Computed values

| formula | space group | system | functional | remark | atomic volume [Å³ per atom] | observed |
|---|---|---|---|---|---|---|
| B2NP | #160 | +3% biaxial strain parallel to (10-10) | HSE06 | - | 9 | - |
| lead hafnate (PbHfO3) | #148 | - | PET-OMat-S (machine-learned potential) | - | 18 | PbHfO3 (Pbam): volume = 14.10 Å³/atom (100 K, diffraction) |
| tungsten digermanide (WGe2) | #139 | - | PET-OMAD-S (machine-learned potential) | - | 15 | - |
| Cu2Mg3Se5 | #166 | - | PBEsol | - | 19 | - |
| Zr6CuAg | Pm-3 | - | HSE06 | - | 21 | - |
| CoLu | #11 | - | SevenNet-l3i5 (machine-learned potential) | doubtful: it relaxed to a cell whose proportions differ from the given one's by over 8% | 18 | - |
| In3Al3Co4Mn2 | #139 | - | PBEsol | doubtful: two programs disagree under PBEsol | 14 | - |
| Y2Ru3Pt | R-3m | - | HSE06 | - | 18 | - |